Simulation summary

When Ni$_5$PdPtFe [P4/mmm] is calculated with OFR2, the DOS near E$_F$ (about ±0.4 eV) is 1.049 states/eV per atom, the spin polarization near the Fermi level is -47.74 % and the max. atomic spin moment m$_s$ is 2.919 Bohr magnetons.
When the (110) surface plane of Zn$_2$TiMg [Fm$\bar{3}$m] (6.7 Å film) is calculated with LDA (remark: doubtful: it includes the strain energy of another functional's geometry), the surface energy σ is 1.47 J m⁻².
We ran PET-OMAD-S (machine-learned potential) on Nb$_3$Y$_2$C$_4$ [C2/m] and found that its bulk modulus is 159 GPa.
When 1T-tantalum disulfide [P$\bar{3}$m1] is calculated with vdW-DF-cx (remark: doubtful: it includes the strain energy of another functional's geometry), the formation energy per atom is -1.25 eV per atom. In experiments on TaS2 (P63/mmc), the formation enthalpy is -354 kJ/mol (powder, Kubaschewski's thermochemical tables).
We ran PBEsol on the (001) surface of TiPd4 [I4/m] (3.8 Å film) and found that its surface energy σ is 1.94 J m⁻².
When a Bi dopant on a Cu site in ZnCuO$_2$ [P3m1] (25% Bi) is calculated with PBEsol, the DOS near E$_F$ (about ±0.4 eV) is 0.536 states/eV per atom.
When Cd$_2$OS [Pmmn] is calculated with r2SCAN, the V/N is 17.6 Å^3/atom.
When the (100) surface plane of Ag$_2$Mg$_5$Ca [Immm] (9.0 Å film) is calculated with PBEsol, the DOS near E$_F$ (about ±0.2 eV) is 0.636 states/eV per atom.